Simulation summary

Task: estimate the GGA-PBEsol result for NbWSi4 [P21/m, No. 11].
Answer: V/N 14 Å³/atom

Q: What does MACE-MPA-0 (machine-learned potential) give for NiAs-type BiPt [P63/mmc, No. 194]?
A: The V/N is 24 Å³/atom.
Experiment gives it a volume of 22.13 Å³/atom (diffraction).